Computed values

1. Y₅Pb₃ [P6₃/mcm, #193]: RPBE volume 31 Å³ per atom
2. BaNd₂Ti₃O₁₀ [P2₁/m, #11]: HSE (remark: it relaxed far from the starting structure) volume 13 Å³ per atom [expt.: volume = 12.99 Å³/atom (diffraction)]
3. NaCl-type KI: DFT-LDA isotropic shear modulus 7.37 GPa, isotropic Young's modulus 19.2 GPa, isotropic Poisson's ratio 0.301, elastic constant C11 40.4 GPa, elastic constant C12 3.8 GPa, elastic constant C13 3.8 GPa [expt.: shear modulus = 5.96 GPa (NaCl structure, polycrystal, 298 K, Voigt-Reuss-Hill average of single-crystal constants, from single-crystal elastic constants), Young's modulus = 14 GPa, Poisson's ratio = 0.3, C11 = 27.1 GPa (cubic, single crystal, 300 K), C12 = 4.5 GPa (cubic, single crystal, 300 K)]
4. LaB4 [P4/mbm]: BLYP lattice constant a 7.377 Å, lattice constant c 4.233 Å [expt.: a = 7.3, c = 4.17 Å (ThB4 type)]
5. EuF2 [Fm-3m]: revPBE bulk modulus 57 GPa [expt.: bulk modulus = 64.4 GPa (fluorite, 300 K, adiabatic, ultrasonic pulse)]
6. Cd₁₂Ge₁₇B₈O₅₈ [P-4, #81]: BLYP lattice constant a 15.331 Å, lattice constant c 4.820 Å [expt.: a = 14.928, c = 4.697 Å (293 K, diffraction)]
7. rutile SnO₂, on the r2SCAN structure: QSGW with the vertex calculated least direct gap 4.08 eV [expt.: band gap = 3.5 eV (n-type electrode)]
8. ScCl₃ [R-3, #148]: LAK lattice constant a 6.427 Å, lattice constant c 17.574 Å [expt.: a = 6.38, c = 17.79 Å (hexagonal)]